Simulation summary

Calculations on the (01-15) facet of Co2Fe2Ge in R-3m with r²SCAN yield a surface energy of 1.98 J/m2. Calculations on PbBi4Te7 in P-3m1 with r²SCAN+rVV10 yield a volume of 34.8 Å³/atom. With r²SCAN, we obtain for the (10-11) facet of Ag2BaO2 in P-3m1 (remark: perhaps lowered by a distortion) a surface energy of 0.36 J/m2. With r²SCAN+DMFT at 600 K with J = 0 eV, we obtain for bilayer Ruddlesden-Popper Mo2Sr3O7 (j: 0.0, double counting: following, bands: r2scan, kelvin: 600) a magnetic ions' share of the states at the poorer edge of the gap by DMFT, taken as 0 if there is no gap or a wide band sets it of 0.00 %. Calculations on Cd2PbCl6 in P-31m with r²SCAN+rVV10 yield a shear modulus of 12 GPa and a Young's modulus of 32 GPa. Calculations on Al2VS4 in P-3m1 with r²SCAN+rVV10 yield a density of 2.77 g/cm³, an energy above competing phases of 15 meV/atom and a cohesive energy of 4.80 eV/atom. Calculations on CaFe2O4-type V2CaO4 with r²SCAN+rVV10 yield a net moment of 0.00 μB/atom. As measured, Be2SrN2 (I4/mcm) has a volume of 11.93 Å³/atom (diffraction). With r²SCAN, we obtain for Be2SrN2 in I4/mcm a volume of 11.8 Å³/atom. With AFQMC on cohesion (against r²SCAN+rVV10), we obtain for InRbTe2 in I4/mcm a correction by AFQMC to the cohesive energy of -0.12 eV per atom. Experiment gives HfSiO4 (phase not stated) an electronic permittivity of 3.8. Calculations on hafnon (HfSiO4) with r²SCAN yield an electronic permittivity by r2SCAN of 3.71. With derived from the RPA on the volume (on r²SCAN's orbitals), we obtain for ThP2 in Pnma a mass of Th per volume by the RPA of 5.95 g/cm³. Calculations on the (331) facet of Os2TaMg in Fm-3m with r²SCAN yield a work function of 4.24 eV. With r²SCAN+U+rVV10, we obtain for V2CePbO8 in I-4m2 a density of 5.54 g/cm³ and an energy above competing phases of 3 meV/atom. With G0W0 with the Bethe-Salpeter equation (from r²SCAN), we obtain for Sc2TiO5 in Cmc21 a theoretical optical gap by G0W0 and the Bethe-Salpeter equation of 4.62 eV, an energy of the lowest direct exciton by G0W0 and the Bethe-Salpeter equation of 4.66 eV and a theoretical binding energy of the exciton that the optical gap counts of 0.90 eV. In the lab, SiC (cubic, beta, F-43m) shows a formation enthalpy of -65.3 kJ/mol (298.15 K). In the lab, SiC (zincblende, F-43m) shows a cohesive energy of 6.15 eV per atom. Calculations on 8H-SiC with the RPA on formation and cohesion (on r²SCAN's orbitals) yield a cohesive energy by the RPA of 6.14 eV per atom and a formation energy by the RPA of -0.35 eV per atom. With r²SCAN, we obtain for the (0001) facet of MnBa3N3 in P63/m a work function of 2.46 eV. Calculations on the (210) facet of double perovskite AlLiNa2H6 with r²SCAN yield a surface energy of 0.52 J/m2. Calculations on LaCu3Cr4O12 in Im-3 with r²SCAN+U yield a mean linear thermal expansion at 300 K in the full quasi-harmonic approximation by r2SCAN+U of 6.1 10⁻⁶/K and a share of the positive part of the expansion at 300 K that modes with a negative Grüneisen parameter cancel, by r2SCAN+U of 0.00 %. With diffusion Monte Carlo on cohesion (with LDA's fixed nodes, against r²SCAN), we obtain for AlBa3P3 in Cmce a correction by diffusion Monte Carlo to the cohesive energy of -0.06 eV per atom. Calculations on MnCoAs in Pnma with r²SCAN yield a largest atomic moment of 3.69 μB, a magnetisation of 0.90 T, a size of the spin polarisation at Fermi level of 7 % and a lead of parallel spins over the best other order of 31 meV per magnetic atom. With r²SCAN, we obtain for the (010) facet of BeSiAsP in Cc an ionization energy of 5.61 eV. With HSE, we obtain for V4SrO10 in P-1 a theoretical least direct gap of 2.77 eV, a density of 3.89 g/cm³ and an energy above competing phases of -7 meV/atom. Calculations on K2SiAs2 in Ibam with a photovoltaic cell's simulation (drift-diffusion, with HSE06's gap and AMSET on r²SCAN's bands) yield a cell efficiency under the lamp of 6.37 %, a fill factor under the lamp of 73 %, a short-circuit current per watt under the lamp of 130 mA/W and an open-circuit voltage under the lamp of 0.67 V. Measurements on Rb2S (Fm-3m) find a cohesive energy of 2.75 eV per atom (heats of formation). Calculations on Ni2In-type Rb2S in P63/mmc with AFQMC on cohesion (with the RPA's size correction) yield a cohesive energy by AFQMC of 2.68 eV per atom and a share of the cohesive energy that comes from correlation of 41 %. With r²SCAN, we obtain for Au7Pd3 in C2/m a density of 16.90 g/cm³, an energy above competing phases of 5 meV/atom, a cohesive energy of 3.72 eV/atom and a states at Fermi level of 0.29 per eV per atom. Calculations on Pt4Rh4Nb in I4/mmm with r²SCAN yield a volume of 14.7 Å³/atom. With r²SCAN, we obtain for AlMn6ScGe5 in P-6m2 a density of 6.68 g/cm³, an energy above competing phases of 26 meV/atom, a cohesive energy of 3.86 eV/atom and a states at Fermi level of 0.44 per eV per atom. With r²SCAN+rVV10, we obtain for CuBeGaSe3 in Cm a net moment of 0.00 μB/atom. Calculations on Mg7Ca6H26 in C2/m with the RPA on formation and cohesion (on r²SCAN's orbitals) yield a cohesive energy by the RPA of 2.45 eV per atom and a formation energy by the RPA of -0.42 eV per atom. With r²SCAN, we obtain for the (010) facet of CrB-type RuTh a surface energy of 0.93 J/m2. With HSE06+D3, we obtain for P4O7Se in P21/c a theoretical least direct gap of 4.93 eV, a density of 2.74 g/cm³ and an energy above competing phases of 97 meV/atom. With r²SCAN, we obtain for the (212) surface of MnTl3 in P42/mnm a surface energy of 0.47 J/m2.